DFT results

| formula | symmetry | case | functional | remark | result | observed |
|---|---|---|---|---|---|---|
| Y2Pd3ZnSi4 | P-4m2 | -2% biaxial strain in the (001) plane | r2SCAN | - | electronic DOS in a window of about ±0.2 eV centered on the Fermi energy 0.285 states/eV per atom; mean in-plane stress σ$_∥$ (positive = tensile) -1.393 GPa | - |
| BaLuTe$_2$F | #123 | - | PBEsol | - | m$_e$* 0.21 m_e | - |
| LiAgGe$_2$ | #187 | - | optPBE-vdW | - | wavenumber of the lowest-lying optical phonon at the Brillouin zone centre (negative if imaginary) -51.07 1/cm | - |
| Sr$_3$MgFe$_2$O$_9$ | #164 | (0001) biaxial strain, ε = -1.5% | HSE06 | - | net magnetic moment μ 0.00 μB/atom | - |
| TaMoCo$_5$Ni | #123 | - | LDA | doubtful | cell volume per atom 11.1 Å3/atom | - |
| MnCo$_2$Pb | #225 | - | rSCAN | - | net magnetic moment μ 1.36 μB/atom | - |
| TaCo2 | Fd-3m | - | AM05 | - | electronic DOS in a window of about ±0.2 eV centered on the Fermi energy 1.399 states/eV per atom; spin polarization near the Fermi level -15.71 %; maximum site-projected spin moment 0.300 μ_B | - |
| C4H8N3O4As | P1 | at 0.5 GPa | r²SCAN+D3(BJ) | - | volumetric strain -3.104 % | - |
| NbPt$_6$Zn | #65 | - | PBEsol | - | electronic DOS in a window of about ±0.4 eV centered on the Fermi energy 0.480 states/eV per atom; total-energy difference E − E(ordered P4/mmm) 22.91 meV atom⁻¹ | - |
| Mn$_2$Ga$_2$S$_5$ | #164 | FM spin arrangement | r²SCAN+rVV10 | - | E$_f$ -0.99 eV atom⁻¹ | - |
| V3Te2Se2 | C2/m | no spin | TM | - | electronic DOS in a window of about ±0.4 eV centered on the Fermi energy 0.787 states/eV per atom; energy relative to the solution obtained from ferromagnetic initial spins 110.3 meV per V atom | - |
| Cu$_9$In$_2$Ge | #139 | I4/mmm site ordering, fraction of unlike pairs = 67% | PBEsol | - | incompressibility 136 GPa | - |
| LaCoAuGa$_2$ | #129 | - | optPBE-vdW | - | electronic DOS in a window of about ±0.2 eV centered on the Fermi energy 0.862 states/eV per atom | - |
| Mn$_2$IrCo$_2$PdGa$_2$ | #115 | (001) biaxial strain, ε = +2.4% | PBEsol+DMFT | - | theoretical energy gap 0.00 eV | - |
| CdPd$_5$Zn$_2$ | #139 | - | PBEsol+DMFT | - | maximum long-time d-shell magnetic moment in the paramagnetic phase 0.025 μ_B; largest instantaneous d-shell moment m$_{inst}$ 0.545 μ_B; quasi-particle mass in units of the bare band mass 1.006 | - |
| NaInO2 | R-3m | -2.4% uniaxial strain along [1-100], other dimensions held | SevenNet-l3i5 (machine-learned potential) | - | strain-induced change in total energy 4.794 meV atom⁻¹; uniaxial stress (tension positive) -5.039 GPa | - |
| C6F8O4 | P-1 | - | HSE06+D3 | - | cell volume per atom 12.5 Å3/atom | - |
| C$_{22}$H$_4$F$_8$O$_2$ | #2 | at p = 4 GPa | rVV10 | - | wavenumber of the lowest-lying optical phonon at the Brillouin zone centre (negative if imaginary) 54.62 1/cm | - |
| NaGaTe2 | P-4m2 | ε_biax = +1% in the (001) plane | PBEsol | - | median photon energy of the optical transitions 3.973 eV; strain-induced change in total energy 0.849 meV atom⁻¹; mean in-plane stress σ$_∥$ (positive = tensile) 0.467 GPa | - |
| Sr$_2$CaBr$_6$ | #12 | under uniaxial strain of -0.75% in the [001] direction | r²SCAN+D3(BJ) | - | strain-induced change in total energy 0.240 meV atom⁻¹; uniaxial stress (tension positive) -0.250 GPa | - |
| FeRhPt4 | Amm2 | on the lattice of FeRhNi4 | PBEsol | - | electronic DOS in a window of about ±0.2 eV centered on the Fermi energy 1.048 states/eV per atom; spin polarization near the Fermi level 23.46 %; maximum site-projected spin moment 2.425 μ_B | - |
| CrRh4NiZn2 | P4/mmm | - | r2SCAN | - | electronic DOS in a window of about ±0.2 eV centered on the Fermi energy 1.016 states/eV per atom | - |
| β-GaS | - | under uniaxial strain of -1.5% in the [11$\bar{2}$0] direction | HSE06+D3 | - | theoretical lowest direct bandgap 2.965 eV; hole effective mass m$_h$* harmonically averaged over directions 0.540 m_e; strain-induced change in total energy 1.836 meV atom⁻¹; uniaxial stress (tension positive) -1.737 GPa | unstrained GaS (P63/mmc): smallest direct gap 2.92 eV (modulated reflectance at room temperature) |
| IrNi5 | C2/m | - | optB88-vdW | - | net magnetic moment μ 0.44 μB/atom | - |